First-principles data

Compound & Symmetry & System & Theory & Theoretical minimum vertical band gap [eV] & observed \\
\hline
Pt3S3Te2Se & - & 2D sheet & HSE06 hybrid DFT & 1.831 & - \\
Mg3CdS4 & P-43m & -1.5% biaxial strain in the (111) plane & DFT (PBEsol) & 2.618 & - \\
Zr3TiO8 & Pm-3m & - & DFT-LDA & 1.626 & - \\
ordered In0.5Ga0.5YN2 & No. 111 & biaxial ε_∥ = -1.5%, (100) plane & AM05 & 0.446 & - \\
strontium hafnate (SrHfO3) & No. 221 & with the lattice vectors of SrMoO3 & DFT (PBE) & 4.083 & SrHfO3 (Pnma): band gap = 6.1 eV (film, spectroscopic ellipsometry) \\
PbGeSi14 & No. 111 & +1.6% uniaxial deformation along [001], cell otherwise fixed & HSE06 hybrid DFT & 0.582 & - \\
ordered Sn0.5Ge0.25Si0.25O2 & No. 10 & biaxial ε_∥ = +3%, (001) plane & DFT (PBE) & 1.208 & - \\
InS & - & sheet & r2SCAN meta-GGA & 2.664 & - \\
hafnium silicate (HfSiO4) & No. 216 & - & PBE0 & 7.034 & - \\
In5AlN6 & Cm & - & HSE06@PBE & 1.098 & - \\
ordered Sc0.25Ga0.75N & No. 187 & pressurized to 4.5 GPa & DFT (PBE) & 1.107 & - \\
SnGe4Te5 & I4/mmm & - & DFT (PBEsol) & 0.220 & - \\